## C2 N2 O6 S2 (C2/c), under 6 GPa pressure
r²SCAN+D3(BJ) results
volume: 11 Å³/atom

## Ge2N2O (Cmc21)
PBEsol results
volume: 14 Å³/atom
experimental value: volume 13.68 Å³/atom (diffraction)

## Al5 Ba1 Ni1 Pt1 (Imm2)
r2SCAN results
volume: 19 Å³/atom

## Pd1 Ru1 Si4 (R-3m)
PET-OMat-S (machine-learned potential) results
volume: 16 Å³/atom

## LaFeCN (P4/nmm)
PBEsol results
volume: 12 Å³/atom

## As1 B1 N4 Si1 (R3)
PBEsol results
volume: 13 Å³/atom

## Ta4AlW5 (P4/mmm), -2.4% biaxial strain in the (100) plane
EAM (force field) results
volume: 16 Å³/atom

## Fr4CdP2 (R-3m)
HSE06 results
volume: 48 Å³/atom

## Au3AsS4 (I-42m)
r2SCAN results
volume: 22 Å³/atom

## Cu1 Rh1 Sn3 (I4mm)
PET-OMat-S (machine-learned potential) results
volume: 20 Å³/atom

## Bi1 Co1 La4 Sb1 (Amm2)
MACE-MPA-0 (machine-learned potential) results
volume: 30 Å³/atom